{"compound": "GaAl3N4", "space_group": "Cm", "method": "PBEsol", "calculated lowest direct band-gap energy E_dir [eV]": 3.430, "experimental value": "Al0.75Ga0.25N (alloy, wurtzite, P63mc): band gap = 5.25 eV (film, 300 K, deep-UV photoluminescence)"}
{"compound": "Cu3Al5", "space_group": "Fmm2, #42", "method": "PET-OMAD-S (machine-learned potential)", "ΔE_f [eV atom⁻¹]": -0.10}
{"compound": "YScCu2Ge2", "space_group": "P3m1, #156", "method": "r²SCAN", "minimum optical phonon frequency ω_min at the Γ point (imaginary modes negative) [1/cm]": 90.68}
{"compound": "MgCd3S2Te2", "space_group": "Pm, #6", "system": "cell parameters taken from MgZn3S2Te2", "method": "HSE06", "calculated lowest direct band-gap energy E_dir [eV]": 1.894}
{"compound": "MgHg5Se4Te2", "space_group": "P31m", "method": "r²SCAN", "D_calc [g/cm3]": 7.149, "average nearest-neighbor distance [Å]": 2.677, "a-axis lattice constant [Å]": 7.679, "unit-cell edge length c [Å]": 7.269, "average nearest-neighbor distance around Hg (CN = 4) [Å]": 2.743}
{"compound": "Rh2Ni3", "space_group": "Immm, #71", "method": "optB88-vdW", "remark": "doubtful: it includes the strain energy of another functional's geometry", "ΔE_f [eV atom⁻¹]": 0.05}
{"compound": "Al4Te3SeAt4", "space_group": "P1, #1", "system": "at p = 2 GPa", "method": "PET-MAD-S 1.6+D3(BJ) (machine-learned potential)", "minimum optical phonon frequency ω_min at the Γ point (imaginary modes negative) [1/cm]": 32.10}
{"compound": "MgPt5P", "space_group": "P4/mmm", "method": "PET-OMat-S (machine-learned potential)", "remark": "without LO-TO splitting", "maximum zone-center phonon frequency (no LO-TO splitting) [1/cm]": 315}
{"compound": "CoNi5", "space_group": "Cmmm", "method": "r²SCAN+rVV10", "calculated band gap E_g [eV]": 0.00}
{"compound": "PbTe", "space_group": "P63/mmc", "system": "+0.8% uniaxial strain along [11-20]", "method": "SevenNet-l3i5 (machine-learned potential)", "strain energy [meV atom⁻¹]": 0.237, "uniaxial normal stress (compression negative) [GPa]": 0.269}
{"compound": "KInS", "space_group": "Pnma, #62", "method": "SCAN+rVV10", "density of states within about 0.4 eV of the Fermi energy [states/eV per atom]": 0.186}
{"compound": "BaHfBi2", "space_group": "R-3m, #166", "system": "under biaxial strain of -1% in the (0001) plane", "method": "r²SCAN", "V/N [Å³/atom]": 33.9}
{"compound": "CaAuAl6", "space_group": "P4/mmm, #123", "method": "HSE06", "bulk modulus B [GPa]": 78}
{"compound": "inverse spinel Mg2SnO4", "space_group": "Imma, #74", "method": "r²SCAN", "remark": "without LO-TO splitting", "maximum zone-center phonon frequency (no LO-TO splitting) [1/cm]": 656}
{"compound": "CsLi2Cl2I", "space_group": "P21/m, #11", "method": "PET-MAD-S 1.6 (machine-learned potential)", "V/N [Å³/atom]": 31.3}
{"compound": "Ba4H4AtCl3", "space_group": "I4mm", "method": "r²SCAN", "ΔE_f [eV atom⁻¹]": -1.71}